Benchmark for C10H7F3O3 (P-1)

Volume: calculated: r2SCAN+rVV10 9.63 Å³/atom | expt.: 10.09 Å³/atom (100 K, diffraction)